DFT results

- MgSnAs2 in R3m, +1.5% uniaxial strain along [0001]: SCAN computed band gap 0.00 eV
- rock-salt silver chloride in Fm-3m, ε_biax = +1.6% in the (111) plane: GW (G0W0@PBE) computed band gap 2.26 eV; vs expt.: unstrained AgCl (Fm-3m): band gap 3.0 eV
- half-Heusler PdScSb, ε_biax = +0.75% in the (110) plane: HSEsol computed band gap 0.42 eV; vs expt.: unstrained PdScSb (F-43m): band gap 0.23 eV
- Rb2TeCl3I3 in R3m: revPBE computed band gap 1.90 eV
- Al₂PAs in R3m, uniaxial strain ∥ [0001]: -0.5%: GGA-PBEsol computed band gap 1.26 eV
- AlTaO₄ (aluminum tantalate) in I-4m2: GW (G0W0@PBE) computed band gap 4.00 eV
- rock-salt CsCl in Fm-3m: GW (G0W0@PBE) computed band gap 7.48 eV; vs expt.: CsCl (Pm-3m): band gap 8.3 eV
- SnRuSr₂O₆ in I4/m, uniaxial strain ∥ [001]: -1.6%: GGA-PBE computed band gap 0.00 eV
- Nb2WMo3 in Cmm2, -3% biaxial strain in the (001) plane: r²SCAN computed band gap 0.00 eV
- SnTi₂Sr₃O₉ in P4/mmm: GGA-PBE computed band gap 1.83 eV
- orthorhombic zinc tin nitride in Pna2₁: LDA computed band gap 0.26 eV
- ReO3-type tungsten trioxide, ε_biax = -0.5% in the (001) plane: PBE0@PBE computed band gap 2.80 eV; vs expt.: WO3 (P21/c): band gap 2.8 eV (n-type)
- NiFeMo₄B₄ in C2/m: GGA-PBEsol computed band gap 0.00 eV
- Al₂PSb in R3m: GW (G0W0@PBE) computed band gap 1.24 eV
- Al₂Ni₅Pt in R-3m: LDA computed band gap 0.00 eV
- MoO2 in P42nm, on the lattice of MnO2: PBEsol+U computed band gap 0.00 eV
- HfTi2Nb3N6 in C2/m: GGA-PBE computed band gap 0.00 eV
- SnTiBa₂O₆ in Pmm2: WC computed band gap 1.72 eV
- Pd₃Pt₃La₂ in P-4m2, ε_biax = -1% in the (100) plane: LDA computed band gap 0.00 eV
- ZnAg₂C₄N₄S₄ in C2/c, uniaxial strain ∥ [100]: +0.75%: GGA-PBE computed band gap 3.13 eV
- In₂PBr in R3m: LDA computed band gap 1.05 eV
- GaInPSb in R3m, ε_biax = +1.5% in the (0001) plane, all other strains zero: WC computed band gap 0.00 eV
- GaInNAs in P3m1, uniaxial strain ∥ [11-20]: -1.2%: PW91 computed band gap 0.00 eV
- HfZrO4 in Pmmn: HSE06@PBE computed band gap 6.22 eV
- Cd₂PCl in P3m1: PBE+D3(BJ) computed band gap 0.00 eV
- Sn₂SiGeO₈ in Pmmn: r²SCAN computed band gap 2.47 eV
- InAgClBr in Amm2: HSE06@PBE computed band gap 1.77 eV
- Al₃Pd₃Sc₂ in P-4m2, ε_biax = +2.25% in the (001) plane: r²SCAN computed band gap 0.00 eV
- In2Ga3Sb5 in C2: HSE computed band gap 0.23 eV; vs expt.: Ga0.6In0.4Sb (alloy, F-43m): band gap 0.4 eV (polycrystal, 300 K, electrical and optical)
- Cd₃La in Fm-3m, under an applied pressure of 3 GPa: LAK computed band gap 0.00 eV
- Ti2NbVO8 in Cmm2: GGA-PBEsol computed band gap 0.00 eV
- Hf₂PbSrO₆ in Amm2, -2.4% uniaxial deformation along [010], cell otherwise fixed: HSE06@PBE computed band gap 4.58 eV